NbRu$_{2}$Pt [P4/mmm], +3.38% shear deformation between [100] and [001] | PET-OMat-S (machine-learned potential) | energy difference ΔE with respect to the unstrained lattice: 10.58 meV/atom | shearing stress (τ): 6.611 GPa
ilmenite-type lithium niobate [R$\bar{3}$] | r2SCAN+D3(BJ)-ATM | ε(0): 20.8 [expt.: LiNbO3 (R3c): static permittivity = 28 (single crystal, along polar axis)]
MgTiPtPd [F-43m] | r²SCAN | heat of formation: -0.81 eV per atom
HgZn3S2Se2 [Pm], +1% uniaxial strain along [100] | AM05 | computed E$_{g}$: 0.67 eV
KLiMg$_{2}$Bi$_{2}$ [P4mm] | GW (G₀W₀@r2SCAN) | computed min. direct gap: 1.208 eV
LaSc$_{2}$N [R$\bar{3}$m] | rev-vdW-DF2 | cell volume per atom: 20.3 Å3/atom
Hf5SnSe12 [F222] | PBEsol (remark: doubtful: the cell and its end members may not have kept one structure) | energy of mixing ΔE$_{mix}$ (reference states: SnSe$_{2}$ and HfSe$_{2}$, both in space group Fdd2): 28.71 meV/atom
InSbO4 [I41/amd] | DD-RSH-CAM | computed E$_{g}$: 3.41 eV
Cs$_{2}$Na$_{2}$HgAs$_{2}$ [R$\bar{3}$m] | BLYP+D3(BJ) | heat of formation: -0.41 eV per atom
MoNi$_{3}$ [R$\bar{3}$m] | PBEsol | cell volume per atom: 11.8 Å3/atom [expt.: MoNi3 (Pmmn): volume = 11.90 Å³/atom (diffraction)]
TiSiO4 [F-43m], +3% biaxial strain in the (001) plane | LDA | computed E$_{g}$: 3.65 eV
MnIn [P6/mmm] | SevenNet-0 (machine-learned potential) | heat of formation: 0.16 eV per atom
AgBS$_{2}$ [C2/c], biaxially strained by -3% in the (001) plane, cell otherwise fixed | rVV10 | computed min. direct gap: 1.672 eV
L21 MnCo$_{2}$Al, biaxial ε$_{∥}$ = -1.2%, (111) plane | r²SCAN | lattice parameter a: 5.626 Å | mass per unit volume: 7.455 g/cm³ | average nearest-neighbor distance: 2.427 Å | shortest Al–X distance (X in the first shell): 2.427 Å | longest Al bond length in the first coordination shell: 2.463 Å | lattice strain perpendicular to the (111) planes: 0.499 % [expt.: unstrained MnCo2Al (Fm-3m): a = 5.765 Å (polycrystal, 295 K, X-ray diffraction)]
PbWF$_{6}$ [R$\bar{3}$] | vdW-DF | electronic density of states near the Fermi level (within about 0.2 eV): 1.854 states/eV per atom | Voigt–Reuss–Hill shear modulus: 6.82 GPa | isotropic Young's modulus in the Voigt–Reuss–Hill (VRH) scheme: 18.96 GPa | single-crystal elastic constant C11: 39.13 GPa | single-crystal elastic constant C12: 23.26 GPa | single-crystal elastic constant C13: 23.54 GPa
PbSn$_{4}$S$_{5}$ [R$\bar{3}$m] | vdW-DF2 | cell volume per atom: 28.1 Å3/atom
Cu2ZnSnSe4 [I-42m] | PBEsol (remark: doubtful) | lattice thermal conductivity (κ$_{xx}$ + κ$_{yy}$ + κ$_{zz}$)/3 at room temperature: 7.647 W m⁻¹ K⁻¹ | lattice thermal conductivity κ$_{⊥}$ (normal to c) at room temperature: 7.902 W m⁻¹ K⁻¹ | phonon thermal conductivity along the c-axis at room temperature: 7.137 W m⁻¹ K⁻¹ | κ$_{l}$,avg (300 K, no isotope scattering): 7.760 W m⁻¹ K⁻¹ [expt.: thermal conductivity = 3.2 W/(m K) (stannite, 298 K)]
InGeSbI$_{6}$ [P312] | vdW-DF2 | electron band mass: 0.45 m_e
Cu2HgSiSe4 [I-42m], -4.5% biaxial strain in the (001) plane, other dimensions held | HSE06 | computed min. direct gap: 1.412 eV | energy difference ΔE with respect to the unstrained lattice: 45.72 meV/atom | mean in-plane stress (negative in compression): -7.946 GPa
BaZrAs2O8 [C2/m] | PBEsol | cell volume per atom: 16.0 Å3/atom
Cu$_{7}$Al [P$\bar{6}$m2], fixed Zn$_{7}$Al cell | PBEsol | average nearest-neighbor distance: 2.603 Å | mean Cu-site bond distance (CN = 12): 2.755 Å
HfZrTiS6 [Cm], -2.4% uniaxial strain along [010] | r2SCAN+D3(BJ) | longest Zr bond length in the first coordination shell: 2.585 Å | avg. transverse strain ε$_{T}$: 0.421 %
Sr$_{2}$CrNbO$_{6}$ [C2/m], uniaxial strain ε = +2% along [010] | HSE06 (remark: not the ground state) | longest Sr bond length in the first coordination shell: 2.945 Å | avg. transverse strain ε$_{T}$: -0.461 %
MgCd$_{2}$S$_{3}$ [P3m1], biaxial ε$_{∥}$ = -2%, (0001) plane | LDA | cell volume per atom: 22.8 Å3/atom